Calculated properties

Within r2SCAN+D3, Ir is found to have a lattice constant a of 3.831 Å. As measured, it has a = 3.839 Å (293 K).
Within PBE0, Pb2MnO4 (P-421c) is found to have a lattice constant a of 12.923 Å and a lattice constant c of 5.114 Å. Experiment gives it a = 12.773, c = 5.142 Å (diffraction).
Within r2SCAN+D3, LaRu4Sb12 (Im-3, no. 204) is found to have a lattice constant a of 9.286 Å. Experimentally, it has a = 9.278 Å (filled skutterudite, high-pressure synthesis).
Within r2SCAN, vacancy-ordered double perovskite Cs2TeBr6 is found to have a lattice constant a of 11.078 Å. In experiments on it, a = 10.888 Å.
Within revPBE, Ni3Sn-type LaAl3 is found to have a lattice constant a of 6.731 Å and a lattice constant c of 4.644 Å. When it is measured, a = 6.667, c = 4.616 Å (hexagonal, precipitate in Ti alloy).
BaGa4Se7 (Pc, no. 7) was studied in revTPSS, where its lattice constant a equals 7.686 Å, its lattice constant b equals 6.562 Å, its lattice constant c equals 14.808 Å and its cell angle β equals 121.08 degrees. Measurements on it find a = 7.625, b = 6.511, c = 14.702 Å (X-ray diffraction, on the paper's own axes).
Ba2ZrS4 (I4/mmm, no. 139) was studied in PBE, where its lattice constant a equals 4.996 Å and its lattice constant c equals 15.806 Å. Measurements on it find a = 4.854, c = 15.911 Å (single crystal, 100 K, single-crystal X-ray diffraction).
Within optB88-vdW, HfAu2 (I4/mmm, no. 139) is found to have a lattice constant a of 3.573 Å and a lattice constant c of 8.760 Å. When it is measured, a = 3.52 Å (MoSi2 type).
Within BLYP, CsTmZnTe3 (Cmcm) is found to have a lattice constant a of 4.529 Å, a lattice constant b of 17.807 Å and a lattice constant c of 11.960 Å. In experiments on it, a = 4.347, b = 16.712, c = 11.516 Å (153 K, diffraction, on the paper's own axes).
Within PBE+D3, LuCoC2 (Amm2, no. 38) is found to have a lattice constant a of 3.398 Å, a lattice constant b of 4.454 Å and a lattice constant c of 5.905 Å. In experiments on LuCoC2 (Amm2), a = 3.421, b = 4.488, c = 5.989 Å (295 K, powder X-ray diffraction, on the paper's own axes).
Cs3Bi2Br9 (P-3m1, no. 164) was studied in SCAN, where its lattice constant a equals 7.984 Å and its lattice constant c equals 9.884 Å. Experimentally, it has a = 7.967, c = 9.842 Å (layered vacancy-ordered perovskite, 300 K, powder XRD).
Within PBEsol, spinel ZnMn2O4 is found to have a lattice constant a of 5.669 Å and a lattice constant c of 9.209 Å. When it is measured, a = 8.087 Å (spinel, face-centred spinel cell).
SbTeI (C2/m, no. 12) was studied in HSE06+D3, where its lattice constant a equals 13.403 Å, its lattice constant b equals 4.167 Å, its lattice constant c equals 8.977 Å and its cell angle β equals 128.61 degrees. As measured, SbTeI (C2/m) has a = 13.698, b = 4.229, c = 9.191 Å (monoclinic, single crystal, single-crystal XRD, on the paper's own axes).
Tl2Te (C2/c) was studied in BEEF-vdW, where its lattice constant a equals 16.572 Å, its lattice constant b equals 9.358 Å, its lattice constant c equals 32.798 Å and its cell angle β equals 98.74 degrees.
Within HSE06, orthorhombic LaFeO3 (Pnma, no. 62) is found to have a lattice constant a of 5.585 Å, a lattice constant b of 7.843 Å and a lattice constant c of 5.532 Å. Experimentally, it has a = 3.92 Å (perovskite, on the paper's own axes).
Within r2SCAN, NaI (Fm-3m) is found to have a lattice constant a of 6.458 Å. In the lab, NaI (Fm-3m) shows a = 6.47 Å.